DFT results

| Crystal | Space group | System | experimental value | Theory | Result |
|---|---|---|---|---|---|
| (10-14)-oriented calcite-type chromium(III) borate surface | - | - | - | r2SCAN+U | ionization energy 6.68 eV |
| Bi4Fe2O9 | C2 | - | - | HSE06 | computed VBM–CBM gap 2.86 eV |
| CrAgIn8 | No. 166 | - | - | r²SCAN | theoretical density 6.44 g/cm³; E_compound − E_competing phases 187 meV/atom; E_coh per atom 2.39 eV per atom; DOS at E_F 0.35 per eV per atom |
| (110)-oriented TlSn2Sb surface | No. 59 | - | - | r2SCAN+rVV10 | specific surface energy 0.56 J/m2 |
| FeP3N6 | No. 72 | - | - | r2SCAN+rVV10 | theoretical density 3.82 g/cm³; E_coh per atom 4.88 eV per atom |
| Ca4Cu3S5 | No. 194 | - | - | r²SCAN | theoretical density 3.56 g/cm³; E_compound − E_competing phases 92 meV/atom; E_coh per atom 4.50 eV per atom; DOS at E_F 0.12 per eV per atom |
| HgZnTe2 | No. 115 | - | - | r²SCAN | bulk modulus 45 GPa |
| AgZn2InSe4 | No. 82 | - | - | r2SCAN+rVV10 | net magnetic moment μ 0.00 Bohr magnetons per atom |
| CuVF4 | Cmmm | - | - | r2SCAN+U | mean atomic volume 12.2 A^3/atom |
| scandium oxybromide | No. 129 | - | - | HSE06 | computed smallest direct band-gap energy E_g,dir 5.22 eV |
| NiTiTe2 | No. 164 | - | - | r2SCAN+rVV10 | theoretical density 7.44 g/cm³; E_compound − E_competing phases 159 meV/atom; E_coh per atom 4.22 eV per atom; DOS at E_F 0.31 per eV per atom |
| dicalcium cuprate | No. 71 | - | ordered moment = 0.09 μB (quasi one-dimensional corner-sharing Cu-O chain structure, single crystal, for Cu, zero-field muon spin relaxation) | r²SCAN | maximum on-site magnetic moment 0.48 Bohr magnetons; volume magnetization μ_0M 0.00 T; energy of the lowest non-ferromagnetic order relative to the ferromagnetic state -84 meV per magnetic atom |
| LaAu3C3 | C2/m | - | - | r²SCAN | E_form -0.40 eV per atom |
| GaHfF7 | No. 70 | - | - | r2SCAN+rVV10 | theoretical density 5.79 g/cm³; E_compound − E_competing phases 20 meV/atom; E_coh per atom 5.35 eV per atom |
| arsenic pentafluoride | No. 87 | - | - | HSE06 | computed VBM–CBM gap 6.72 eV |
| Mn3SiSe5 | No. 31 | - | - | r2SCAN+rVV10 | E_form -0.76 eV per atom |
| Sn3O2 | No. 4 | - | - | r2SCAN+rVV10 | mean atomic volume 20.9 A^3/atom |
| gadolinium scandate | No. 62 | - | - | r²SCAN | shear modulus μ 89 GPa; elastic modulus (E) 228 GPa |
| Li4SrIn4Ge4 | P-3m1 | (10-12) surface | - | r²SCAN | specific surface energy 0.51 J/m2 |
| BeMnO2 | No. 33 | transition: Néel | - | r2SCAN+U fit to orders | T_N^MF (total-energy mapping) 579 K; Curie–Weiss temperature Θ_CW from exchange parameters fitted to magnetic orderings -658 K; magnon bandwidth W from a fit to the energies of magnetic configurations 61 meV; spin-wave velocity v_sw from exchange constants fitted to different magnetic orders 18.9 km/s |
| ScHf(CN2)2N | C2 | - | - | HSE06+D3 | mean atomic volume 12.0 A^3/atom |
| CsScGeI6 | No. 216 | - | - | G₀W₀@HSE06 | minimum direct G0W0 band gap (HSE06 starting point) 3.60 eV; G0W0 offset of the lowest direct gap above the band gap (HSE06 starting point) 0.28 eV |
| YRhTiO5 | No. 55 | - | - | PET-MAD, harmonic, on a structure that the potential relaxed and DFT didn't | minimum optical mode frequency at Γ from a machine-learning force field (MLFF, imaginary modes negative) 73 cm⁻¹; maximum phonon frequency at Γ from a machine-learned interatomic potential (no NAC) 882 cm⁻¹; lowest phonon frequency at cell-doubling wavevectors from a machine-learning potential (negative if imaginary) 61 cm⁻¹; imaginary soft-mode frequency from an ML potential (most negative value, 0 if none) 0 cm⁻¹; highest phonon frequency from a machine-learned interatomic potential 886 cm⁻¹; ⟨ω_ph⟩ (ML potential) 371 cm⁻¹ |
| Ba2Ru3O9 | No. 197 | double counting: following, bands: r2scan, kelvin: 600 | - | r2SCAN+DMFT at 600 K | magnetic-ion contribution to the states at the poorer edge of the DMFT gap (0 if there is no gap or a wide band sets it) 0.00 % |